DFT results

Task: estimate the PBEsol result for CuLi (Pm-3m).
Answer: calculated band gap 0.00 eV

Task: estimate the PBE+U result for EuSnGe2P3 (Pmc21).
Answer: calculated gap between filled and empty bands at the mesh's k-points, which can be wider than the band gap (0 if under 0.1 eV) 0.00 eV

Q: What does PBEsol give for TiHfSrBaO$_6$ (Pmmm) (uniaxially strained by +1.5% along [001])?
A: The volume is 13.2 Å³ per atom.

In the lab, TaS2 (P63/mmc) at ambient pressure shows a volume of 19.18 Å³/atom (diffraction).
Task: estimate the PBE+D3(BJ) result for 2H-TaS2 (P63/mmc) (at 6 GPa).
Answer: volume 17.3 Å³ per atom

Task: estimate the GW (G0W0@PBE) result for AuCsSe (Cmcm) (biaxial ε$_∥$ = +2.25%, (001) plane).
Answer: calculated band gap 2.74 eV

Task: estimate the PBEsol result for Co$_3$ScC (Pm-3m).
Answer: density 7.297 g/cm³, mean distance to the nearest neighbour 2.036 Å, lattice constant a 3.761 Å and mean distance from the Sc site to its 12 nearest neighbours 2.659 Å

Task: estimate the LDA result for an isolated sheet of Bi$_2$AsSb$_3$Se$_4$Te$_5$ (-2.4% uniaxial strain along the shortest lattice vector) (remark: doubtful).
Answer: electron affinity 4.53 eV

Task: estimate the PBEsol result for A7 Sb (biaxially strained by -2.25% in the (10-10) plane, cell otherwise fixed) (remark: doubtful).
Answer: energy relative to the unstrained cell 10.90 meV/atom

Task: estimate the AM05 result for ordered Sn$_{0.5}$Si$_{0.5}$O$_2$ (F-43m).
Answer: bulk modulus 103 GPa

Task: estimate the PBE0 result for ordered AlP$_{0.25}$As$_{0.75}$ (Amm2) (remark: doubtful: it includes the strain energy of another functional's geometry).
Answer: energy relative to the I-42m order 2.748 meV/atom

Task: estimate the PBEsol result for VZr$_2$Hf$_2$N$_5$ (R-3m).
Answer: density of states within about 0.2 eV of the Fermi level 0.405 states/eV per atom

Q: What does PBE give for CoGa3Ho3 (Pnma)?
A: The lattice constant a is 12.80 Å, the lattice constant b is 4.433 Å and the lattice constant c is 10.24 Å.